According to vdW-DF-cx, the neutral Se vacancy (V$_\text{Se}$) in chalcopyrite copper aluminum selenide (space group I$\bar{4}$2d) (pure-element reservoirs, 32-atom supercell) has a formation energy of 3.26 eV.
At the PBE+D3(BJ) level, a neutral Te vacancy (next to 1 Hf and 5 Te) in HfTe5 (space group Cmcm) (36-atom cell) (remark: doubtful) shows a net spin moment of the cell of 0.191 μB and a largest spin moment on one atom of 0.030 μB.
Experimentally, HfSi2 (Cmcm) has a volume of 16.23 Å³/atom (diffraction). According to GGA-PBE, orthorhombic hafnium disilicide (space group Fddd) has a volume of 16.3 Å³/atom.
According to GGA-PBEsol, the neutral In vacancy (V$_\text{In}$) (4-fold site) in orthorhombic barium indium oxide (pure-element reservoirs, 36-atom supercell) has a formation energy of 6.98 eV.
At the MACE-MPA-0 (machine-learned potential) level, monoclinic Ge$_2$NPO (space group Cc) (remark: without LO-TO splitting) shows a highest zone-center phonon frequency of 618 cm-1.
According to optB86b-vdW, a freestanding sheet of trigonal HfSTe (space group P3m1) (1-layer-thick film) has a density of states within about 0.2 eV of the Fermi level of 0.222 states/eV per atom.
According to SevenNet-l3i5 (machine-learned potential), the (100) facet of tetragonal Ga$_3$P$_2$As (space group I$\bar{4}$m2) (thickness t = 5.8 Å) has a surface energy of 0.69 J/m2.
At the optB88-vdW level, the (11$\bar{2}$0) facet of hexagonal BaAgAs (space group P6$_3$/mmc) (thickness t = 6.8 Å) shows a work function of 3.82 eV.
According to GGA-PBEsol, a neutral Mn vacancy in rutile MnF2 (space group P42/mnm) (24-atom cell) (remark: doubtful: the moment doesn't fit the electron count, so bands are partly filled on this k-mesh) has a net spin moment of the cell of 3.928 μB and a largest spin moment on one atom of 4.053 μB.
According to GGA-PBE, the (010) facet of monoclinic ordered In$_{0.75}$Ga$_{0.25}$Sb (space group Cm) (thickness t = 6.9 Å) has an electron affinity of 4.35 eV.
At the MACE-MPA-0 (machine-learned potential) level, monoclinic Bi$_3$SbPO$_4$Cl (space group Cm) shows a formation energy of -1.04 eV/atom.
At the GGA-PBEsol level, a Sn-for-Bi substitution (Sn$_\text{Bi}$) in a sheet of bismuthyl bromide (1 out of 8) shows a calculated widest gap near the Fermi level of 1.002 eV and a calculated gap between filled and empty levels of 0.173 eV.
According to DFT-LDA, a freestanding sheet of ordered Mg$_{0.5}$Cd$_{0.5}$Cl$_2$ has an electron affinity of 3.98 eV.
At the SevenNet-0 (machine-learned potential) level, the (0001) facet of hexagonal Mn$_3$Ga (space group P6$_3$/mmc) (thickness t = 8.1 Å) shows a surface energy of 1.67 J/m2.
At the LDA+U level, the (101) surface of CuO (space group P42/mmc) (5.0 Å film) (remark: doubtful: it includes the strain energy of another functional's geometry) shows a surface energy of 1.14 J/m2.
According to GGA-PBEsol, the (100) facet of orthorhombic Ag$_3$Al (space group Pmmn) (thickness t = 6.9 Å) (remark: doubtful) has a density of states within about 0.2 eV of the Fermi level of 0.444 states/eV per atom.
At the SevenNet-0+D3(BJ) (machine-learned potential) level, the (100) facet of monoclinic Sc$_3$In$_2$AlN$_6$ (space group C2/m) (thickness t = 20.3 Å) shows a surface energy of 1.02 J/m2.
According to r²SCAN, neutral As on the Pd site (As$_\text{Pd}$) in tetragonal CaPd$_2$As$_2$ (space group I4/mmm) (25 atoms per supercell) has a mean outward shift of the defect site's first shell of neighbours of 0.281 Å and a largest shift of a host atom of 0.290 Å.
At the HSE03 level, the (100) surface of rutile GeO2 (space group P42/mnm) (11.1 Å film) shows an electron affinity of 5.92 eV.
At the PET-OMat-S (machine-learned potential) level, Cs2RbGa9 (space group I-4m2) shows an elastic Debye temperature of 226.3 K.
At the SCAN level, a Ti-for-Mg substitution (Ti$_\text{Mg}$) in C15 MgZn$_2$ (1 out of 8) shows a density of states within about 0.4 eV of the Fermi level of 0.313 states/eV per atom.
According to GGA-PBE, the (110) facet of orthorhombic disilicon dinitride oxide (space group Cmc2$_1$) (thickness t = 18.9 Å) has a calculated band gap of 3.68 eV.
At the SevenNet-0 (machine-learned potential) level, orthorhombic CuAuIn$_2$ (space group Cmmm) shows a formation energy of -0.10 eV/atom.
According to DFT-LDA, the (001) facet of cubic WSBr (space group F$\bar{4}$3m) (thickness t = 15.1 Å) (remark: doubtful: it includes the strain energy of another functional's geometry) has a surface energy of 0.52 J/m2.